First-principles data

Formula; Space group; System; measured; Theory; Average volume per atom [Å^3/atom]
In3Al3N5P; #156; biaxial ε∥ = +1.6%, (0001) plane; -; GGA-PBEsol; 14
GaScN2; #115; -; -; SCAN; 13
GeSi13; #160; biaxial ε∥ = +1%, (0001) plane; -; GGA-PBE; 21
GeSiN2; #156; -; -; PBE+D3(BJ); 13
gallium(III) antimonide; -; biaxial ε∥ = -2%, (001) plane; -; GGA-PBE; 29
SnGeSi2O8; #47; ε_[010] = +0.5%, uniaxial; -; revPBE+D3(BJ); 9
HoCo2Ge; #62; -; -; GGA-PBE; 16
ZrSnS3Se; #156; -; -; PBE+D3(BJ); 23
ScAlN2; #12; -; -; GGA-PBE; 12
alpha-CsCl; Pm-3m; +0.5% biaxial strain in the (001) plane; unstrained CsCl (Pm-3m): volume = 34.84 Å³/atom (diffraction); GGA-PBE; 38
ZnSe2O5; C2/c; -; -; GGA-PBEsol; 13
B2NAs; #160; -; -; WC; 10
AuGaSTe; #160; -; -; GGA-PBE; 27
KLi4NbO5; #2; biaxial ε∥ = -1.5%, (001) plane; -; PET-OMAD-S+D3(BJ) (machine-learned potential); 10
TiO2; P3121; -0.75% uniaxial strain along [0001]; unstrained TiO2 (P42/mnm): volume = 10.38 Å³/atom (diffraction); Buckingham (force field); 21
vanadium(IV) oxide; #14; -; volume = 9.84 Å³/atom (diffraction); PET-OMat-S (machine-learned potential); 10
TiMo3N4; #10; -; -; BLYP; 10
PbSiGe2; Pmm2; -; -; GGA-PBEsol; 26
Pb4Cd4S7Se; #8; ε_[001] = -1.2%, uniaxial; -; GGA-PBEsol; 28
Sc2GeSiO7; #8; -; -; GGA-PBEsol; 12
L12 Ni3Mn; #221; -; volume = 11.60 Å³/atom (diffraction); GGA-PBE; 11
orthorhombic germanium(II) sulfide; #62; -; volume = 20.48 Å³/atom (diffraction); rev-vdW-DF2; 21
Zr2AlC MAX phase; P63/mmc; at 3 GPa; -; r²SCAN; 17
Li2TaVO6; #146; -; -; GGA-PBE; 10